Calculations on La2ScInO6 (R-3) with HSE06 hybrid DFT yield a calculated smallest direct gap of 6.137 eV.
Calculations on AgMnInTe3 (No. 1) ((100)-plane biaxial strain: -1.5%) with PET-OMat-S (machine-learned potential) yield a volume of 33 Å³ per atom.
With DFT (PBEsol), we obtain for CaRh3SnGe (No. 187) a volume of 18 Å³ per atom.
Calculations on K2TeSOF4 (No. 8) with DFT (PBEsol) yield a mean electron mass of 1.02 electron masses.
Calculations on ordered Sc0.5Al0.5N (No. 166) (under 8 GPa) with CHGNet 0.3.0+D3(BJ) (machine-learned potential) yield a volume of 9 Å³ per atom.
With DFT (PBEsol), we obtain for Cd3Zn3S4Te2 (No. 156) an elastic constant C13 of 38.20 GPa, an elastic constant C33 of 104.2 GPa, an elastic constant C44 of 17.24 GPa, a Poisson's ratio (Hill average) of 0.339, a longitudinal speed of sound in a polycrystal of 4.113 km/s and a transverse speed of sound in a polycrystal of 2.031 km/s.
Experimentally, unstrained InSb (zinc blende, F-43m) has a band gap of 0.24 eV. With BEEF-vdW, we obtain for zincblende InSb (No. 216) (under uniaxial strain of +2.4% in the [001] direction) a calculated band gap of 0.0 eV.
With HSEsol, we obtain for Ba2Cu2In (Immm) (on the lattice of Ba2Ag2In) a calculated band gap of 0.0 eV.
Calculations on Hg2Zn3STe4 (No. 160) with DFT (PBEsol) yield a bulk modulus of 48 GPa.
Calculations on ordered GaP0.25Sb0.75 (No. 156) with DFT-LDA yield a volume of 26 Å³ per atom.
With HSE06 hybrid DFT, we obtain for Zr2VIn3 (R-3m) (on the lattice of Zr2VAl3) a net moment of 0.3 μB per atom.
As measured, unstrained Sr3NSb (Pm-3m) has a band gap of 1.15 eV (powder, diffuse reflectance). Calculations on cubic antiperovskite Sr3NSb (under biaxial strain of -3% in the (001) plane, other dimensions fixed) with DFT (PBEsol) yield a calculated band gap of 0.0 eV.
Calculations on Zn2Hg4Se3S3 (No. 1) (using the Cd2Hg4Se3S3 cell parameters) with PET-OMAD-S (machine-learned potential) (remark: without LO-TO splitting) yield a top optical phonon of 258 cm⁻¹.
With PBEsol+DMFT, we obtain for V2Si (No. 140) (using the Mo2Si cell parameters) a largest lasting moment of a d shell in the paramagnet of 0.364 μB, a largest instantaneous moment of a d shell of 1.976 μB and a mass enhancement of the quasiparticles of 1.414.
Calculations on CaPd3B (No. 99) with AM05 yield a volume of 15 Å³ per atom.
With MACE-MPA-0 (machine-learned potential), we obtain for ordered BiSe0.5S0.5 (No. 160) a volume of 27 Å³ per atom.